We ran r²SCAN+U on orthorhombic NiV2(NH3)2O6 (Pnma) and found that its local magnetic moment on Ni is 1.69 Bohr magnetons and its local magnetic moment on V is 0.04 Bohr magnetons.
We ran r²SCAN on Ba2ZnRuO6 (Fm-3m) and found that its local magnetic moment on Ru is 1.06 Bohr magnetons and its local magnetic moment on O is 0.08 Bohr magnetons.
When trigonal RbK2GdNb2O8 (P-3m1) is calculated with r²SCAN, the local magnetic moment on Gd is 6.85 Bohr magnetons.
When monoclinic Fe3CoPt6 (P21/m) is calculated with r²SCAN, the local magnetic moment on Co is 2.22 Bohr magnetons.
When NpAm(PO4)2 (P-1) is calculated with r²SCAN, the local magnetic moment on Np is 3.40 Bohr magnetons and the local magnetic moment on Am is 5.67 Bohr magnetons.
When Li8CrS6 (P63cm) is calculated with r²SCAN, the local magnetic moment on Cr is 1.82 Bohr magnetons.
We ran r²SCAN+U on orthorhombic GdMnO3 (Pnma) and found that its local magnetic moment on Gd is 6.85 Bohr magnetons and its local magnetic moment on Mn is -3.35 Bohr magnetons.
We ran r²SCAN on orthorhombic Fe2Pt (Immm) and found that its local magnetic moment on Fe is 3.13 Bohr magnetons and its local magnetic moment on Pt is 0.44 Bohr magnetons.
We ran r²SCAN on cubic VCr3 (Fm-3m) and found that its local magnetic moment on V is -1.41 Bohr magnetons.
When monoclinic NaSrCrO4 (P21/m) is calculated with r²SCAN+U, the local magnetic moment on Cr is 0.76 Bohr magnetons.
We ran r²SCAN on Ti4VCo3 (Pmmm) and found that its local magnetic moment on V is 1.69 Bohr magnetons.
We ran r²SCAN+U on tetragonal CrCmO4 (I4122) and found that its local magnetic moment on Cr is 0.88 Bohr magnetons and its local magnetic moment on Cm is 6.42 Bohr magnetons.
We ran r²SCAN on Ba10CuZn4W5O30 (C2/m) and found that its local magnetic moment on Cu is 0.70 Bohr magnetons.
We ran r²SCAN on rhombohedral Ag6ThF12 (R-3) and found that its local magnetic moment on Ag is 0.22 Bohr magnetons.
When monoclinic MnCoSi2 (P21) is calculated with r²SCAN, the local magnetic moment on Mn is 1.79 Bohr magnetons and the local magnetic moment on Co is 0.45 Bohr magnetons.
We ran r²SCAN on monoclinic K3Cd2PtO6 (C2/m) and found that its local magnetic moment on Pt is 0.31 Bohr magnetons.
We ran r²SCAN on tetragonal Tl3Cu2MgF9 (P4/mmm) and found that its local magnetic moment on Cu is 0.77 Bohr magnetons.
We ran r²SCAN on cubic Ba4InNb3O12 (Im-3m) and found that its local magnetic moment on Nb is 0.31 Bohr magnetons.
We ran r²SCAN on orthorhombic RhPd6Pt5 (Immm) and found that its local magnetic moment on Rh is 1.23 Bohr magnetons.
We ran r²SCAN on triclinic Fe2Co5 (P-1) and found that its local magnetic moment on Fe is 2.90 Bohr magnetons.
We ran r²SCAN+rVV10 on LaYSb (P4/nmm) and found that its local magnetic moment on La is 0.16 Bohr magnetons and its local magnetic moment on Y is -0.16 Bohr magnetons.
We ran r²SCAN on tetragonal HfFePt2 (I4/mmm) and found that its local magnetic moment on Hf is -0.17 Bohr magnetons, its local magnetic moment on Fe is 2.98 Bohr magnetons and its local magnetic moment on Pt is 0.13 Bohr magnetons.
We ran r²SCAN on cubic TiFe4Ir (F-43m) and found that its local magnetic moment on Ti is -0.81 Bohr magnetons, its local magnetic moment on Fe is 2.70 Bohr magnetons and its local magnetic moment on Ir is 0.80 Bohr magnetons.
In experiments on Mn2VAl (Fm-3m), the ordered moment is 1.5 μB (for Mn, give or take 0.3, by neutron diffraction) and the ordered moment is 0.9 μB (for V, by neutron diffraction). When cubic Mn2VAl (Fm-3m) is calculated with r²SCAN, the local magnetic moment on Mn is 3.29 Bohr magnetons, the local magnetic moment on V is -2.02 Bohr magnetons and the local magnetic moment on Al is -0.05 Bohr magnetons.
We ran r²SCAN+U on tetragonal Li2MnF4 (P4322) and found that its local magnetic moment on Mn is 4.21 Bohr magnetons.
When KBiVCl6 (P-31c) is calculated with r²SCAN+U+rVV10, the local magnetic moment on V is 2.51 Bohr magnetons.
When monoclinic Ca2MnAlO6 (P21/c) is calculated with r²SCAN+U, the local magnetic moment on Mn is 2.46 Bohr magnetons.
When hexagonal La5CuPb3 (P63/mcm) is calculated with r²SCAN, the local magnetic moment on Cu is 0.05 Bohr magnetons and the local magnetic moment on Pb is -0.05 Bohr magnetons.
When monoclinic Ba8Ga2Sn (C2/m) is calculated with r²SCAN, the local magnetic moment on Ga is -0.11 Bohr magnetons and the local magnetic moment on Sn is -0.09 Bohr magnetons.
We ran r²SCAN+U on monoclinic MgVSiO5 (Cc) and found that its local magnetic moment on V is 0.75 Bohr magnetons.
We ran r²SCAN on trigonal SrInPuO6 (P-31c) and found that its local magnetic moment on Pu is 1.20 Bohr magnetons and its local magnetic moment on O is -0.07 Bohr magnetons.
We ran r²SCAN+U on Sr2SnVO6 (P21/c) and found that its local magnetic moment on V is 0.80 Bohr magnetons.